r2SCAN+U run on CaNdCoO4 (I4mm) (remark: 4f levels left out) finished: calculated minimum direct energy gap = 1.87 eV
PBE0 run on Ba2Ga6O11 (barium gallium oxide) (Pnnm, no. 58) finished: calculated minimum direct energy gap = 5.36 eV, calculated band gap including spin-orbit coupling = 5.28 eV, ρ_calc = 5.58 g/cm³, decomposition energy (negative if stable) = 1 meV per atom
HSE06 run on Cs2Mg3Te4 (Ibam) finished: calculated minimum direct energy gap = 3.40 eV, calculated band gap including spin-orbit coupling = 3.21 eV
HSE06 run on ScAl3C3 (P63/mmc) finished: calculated minimum direct energy gap = 2.32 eV, ρ_calc = 3.33 g/cm³, decomposition energy (negative if stable) = -87 meV per atom
HSE06 run on AlCu2InS3Te (P1, no. 1) finished: calculated minimum direct energy gap = 1.70 eV
r2SCAN run on cinnabar-type mercury selenide (P3_221, no. 154) finished: calculated minimum direct energy gap = 1.37 eV; vs experiment: HgSe (F-43m): band gap = 0.0 eV (zero-gap material)
r2SCANh run on Ag2GeMgSe4 (Pc, no. 7) finished: calculated minimum direct energy gap = 1.77 eV, calculated band gap including spin-orbit coupling = 1.70 eV, ρ_calc = 5.06 g/cm³, decomposition energy (negative if stable) = 5 meV per atom
HSE06 run on Tl3PrS3 (thallium praseodymium sulfide) (R-3, no. 148) (remark: 4f levels left out) finished: calculated minimum direct energy gap = 2.20 eV, calculated band gap including spin-orbit coupling = 2.12 eV
HSE06+D3 run on chalcopyrite MgSiAs2 (I-42d) finished: calculated minimum direct energy gap = 1.68 eV, ρ_calc = 3.74 g/cm³, decomposition energy (negative if stable) = -5 meV per atom; vs experiment: optical gap = 1.83 eV (at an unstated temperature)
HSE06 run on CuInSnS4 (copper indium tin sulfide) (Imma, no. 74) finished: calculated minimum direct energy gap = 1.53 eV; vs experiment: CuInSnS4 (I-4): band gap = 1.4 eV (nanostructure, UV-vis absorption)
HSE06 run on NaSrAs (P-62m) finished: calculated minimum direct energy gap = 1.54 eV, ρ_calc = 3.79 g/cm³, decomposition energy (negative if stable) = -71 meV per atom
HSE06 run on GeMgO8P2 (C2/m, no. 12) finished: calculated minimum direct energy gap = 5.65 eV
HSE06 run on MoO6TeZn (P2_12_12, no. 18) finished: calculated minimum direct energy gap = 4.33 eV
HSE06 run on Nd(OH)2F (P21/m) (remark: 4f levels left out) finished: calculated minimum direct energy gap = 6.39 eV, calculated band gap including spin-orbit coupling = 6.38 eV
HSE06 run on BiGeTe3 (P-31m) finished: calculated minimum direct energy gap = 0.76 eV, calculated band gap including spin-orbit coupling = 0.08 eV
HSE06 run on Cu2TeSe3 (Cc) finished: calculated minimum direct energy gap = 1.72 eV, calculated band gap including spin-orbit coupling = 1.27 eV, ρ_calc = 5.74 g/cm³, decomposition energy (negative if stable) = 7 meV per atom
HSE06 run on LiP (lithium monophosphide) (P2_1/c, no. 14) finished: calculated minimum direct energy gap = 1.79 eV
HSE06 run on C2N2 (Pbca) finished: calculated minimum direct energy gap = 5.91 eV
HSE06 run on delafossite silver aluminate (R-3m, no. 166) finished: calculated minimum direct energy gap = 4.15 eV
HSE06 run on olivine-type LiO4ScSi finished: calculated minimum direct energy gap = 6.65 eV
HSE06 run on ilmenite-type cadmium metagermanate finished: calculated minimum direct energy gap = 3.52 eV
HSE06 run on α-gallium oxide finished: calculated minimum direct energy gap = 4.87 eV, calculated band gap including spin-orbit coupling = 4.62 eV; vs experiment: smallest direct gap = 5.3 eV (α (corundum)), band gap = 5.1 eV (α, corundum)
HSE06 run on AgPtO2 (silver platinum oxide) (P2/m, no. 10) finished: calculated minimum direct energy gap = 1.96 eV, ρ_calc = 10.23 g/cm³, decomposition energy (negative if stable) = 4 meV per atom
r2SCANh run on CuNbO3 (copper niobium oxide) (C2/m, no. 12) finished: calculated minimum direct energy gap = 2.04 eV, calculated band gap including spin-orbit coupling = 1.99 eV, ρ_calc = 4.96 g/cm³; vs experiment: smallest direct gap = 2.09 eV (powder, diffuse reflectance), band gap = 2.0 eV (approximate value)
r2SCANh run on scheelite-type strontium tungstate finished: calculated minimum direct energy gap = 5.90 eV, calculated band gap including spin-orbit coupling = 5.86 eV, ρ_calc = 6.36 g/cm³, decomposition energy (negative if stable) = -123 meV per atom; vs experiment: density = 6.354 g/cm³ (scheelite)
r2SCANh run on AgPS (Pnma, no. 62) finished: calculated minimum direct energy gap = 1.02 eV, calculated band gap including spin-orbit coupling = 0.87 eV, ρ_calc = 4.56 g/cm³, decomposition energy (negative if stable) = 40 meV per atom
HSE06 run on LuAl3C3 (lutetium aluminum carbide) (P6_3/mmc, no. 194) finished: calculated minimum direct energy gap = 2.01 eV
HSEsol run on Cs2AgNbS4 (cesium silver niobium sulfide) (Fddd, no. 70) finished: calculated minimum direct energy gap = 3.30 eV, calculated band gap including spin-orbit coupling = 3.18 eV, ρ_calc = 3.88 g/cm³, decomposition energy (negative if stable) = -40 meV per atom
HSE06 run on Pb2IClF2 (P4/nmm) finished: calculated minimum direct energy gap = 3.01 eV
HSE06 run on AgTaWO6 (silver tantalum tungsten oxide) (Ima2, no. 46) finished: calculated minimum direct energy gap = 4.22 eV, calculated band gap including spin-orbit coupling = 3.85 eV, ρ_calc = 6.78 g/cm³, decomposition energy (negative if stable) = 19 meV per atom
HSE06 run on AlSiTe (R-3m, no. 166) finished: calculated minimum direct energy gap = 1.98 eV
HSE06 run on CaTi2SnO6 (calcium titanium tin oxide) (Pmn2_1, no. 31) finished: calculated minimum direct energy gap = 2.17 eV, calculated band gap including spin-orbit coupling = 2.17 eV, ρ_calc = 4.89 g/cm³, decomposition energy (negative if stable) = 111 meV per atom